How well do first-principles methods describe Li3AlP2 (Cmce)?

Band gap. Calculations give 1.84 eV with r2SCAN+rVV10, 2.18 eV with hybrid DFT (HSE06), 2.62 eV with DD-r2SCANH, 2.53 eV with DD-RSH-CAM, 2.35 eV with r2SCANh and 1.90 eV with DFT (r2SCAN). In the lab it is 2.45 eV (powder, UV-Vis reflectance) and 2.75 eV (orthorhombic, approximate value).